Simulation summary

With DFT-r2SCAN, we obtain for O8 Rb1 S2 Ti1 (C2/m, monoclinic) a V/N of 15.9 Å^3/atom.
With DFT-r2SCAN, we obtain for BiBa<sub>2</sub> (I4/mmm) a V/N of 45.5 Å^3/atom.
Calculations on SrAs (P-62m) with DFT-PBE yield a net spin moment of 0.00 μB/atom.
Experiment gives LiSO3F (C2/m) a volume of 13.50 Å³/atom (diffraction). With DFT-r2SCAN, we obtain for lithium fluorosulfonate (C2/m) a V/N of 13.0 Å^3/atom.
Calculations on mercuric chloride (Pnma) with r2SCAN+rVV10 yield a net spin moment of 0.00 μB/atom.
Calculations on ScNaSe<sub>2</sub> (P2<sub>1</sub>/m) with DFT-r2SCAN yield a heat of formation of -1.82 eV/atom.
With r2SCAN+U, we obtain for NiLiCl<sub>3</sub> (Fddd) a calculated smallest direct gap of 3.54 eV.
With a learned potential, we obtain for ordered PtSn<sub>0.5</sub>Si<sub>0.5</sub> (Pmn2<sub>1</sub>) an energy difference E(lowest other structure found) − E(crystal) with both relaxed by an ML potential instead of DFT of -4 meV per atom.
Calculations on ordered PI<sub>0.5</sub>Cl<sub>3.5</sub> (Cm) with r2SCAN+D4 yield a V/N of 32.7 Å^3/atom.
Calculations on AgTlF<sub>2</sub> (Fm-3m) with DFT-HSE06 yield a net spin moment of 0.00 μB/atom.
With DFT-r2SCAN, we obtain for RbAs<sub>2</sub>F<sub>7</sub> (C2/m) a ρ of 3.59 g/cm³, a ΔE vs. competing phases of 22 meV per atom and an E<sub>coh</sub> of 3.70 eV/atom.
Calculations on Nb<sub>2</sub>MnS<sub>4</sub> (Pc) with r2SCAN+rVV10 yield a largest atom-resolved magnetic moment of 4.14 μ_B and an energy gain of the FM state over the most stable alternative spin configuration of -35 meV per magnetic atom.